Computed values

Formula & Space group & System & Method & Result & lab value \\
\hline
CoPt$_{4}$Ni$_{3}$Si$_{4}$ & Pm & biaxially strained by -3% in the (001) plane & r²SCAN & lattice constant a 5.705 Å; lattice constant b 3.566 Å; lattice constant c 7.288 Å; density 12.63 g/cm³; mean distance to the nearest neighbour 2.317 Å; shortest distance from Ni to its first shell of neighbours 2.224 Å & - \\
AgC$_{4}$N$_{3}$ (silver tricyanomethanide) & Ima2 & biaxially strained by +1.6% in the (010) plane & r²SCAN+D3(BJ) & lattice constant a 7.967 Å; lattice constant b 9.214 Å; lattice constant c 6.488 Å; density 2.761 g/cm³; mean distance to the nearest neighbour 1.316 Å; shortest distance from Ag to its first shell of neighbours 2.135 Å & AgC4N3 (Ima2): a = 8.008, b = 10.072, c = 6.228 Å (single crystal, 250 K, single-crystal X-ray diffraction, on the paper's own axes) \\
Pt$_{5}$Sn$_{2}$ & P4/mmm & - & r²SCAN & lattice constant a 4.020 Å; lattice constant c 7.604 Å; density 16.39 g/cm³; mean distance to the nearest neighbour 2.740 Å; shortest distance from Sn to its first shell of neighbours 2.704 Å; longest distance from Sn to its first shell of neighbours 2.843 Å & - \\
TiTa$_{5}$NiPt & Pmm2 & - & r²SCAN & lattice constant a 5.102 Å; lattice constant b 5.117 Å; lattice constant c 5.056 Å; density 15.18 g/cm³; mean distance to the nearest neighbour 2.601 Å & - \\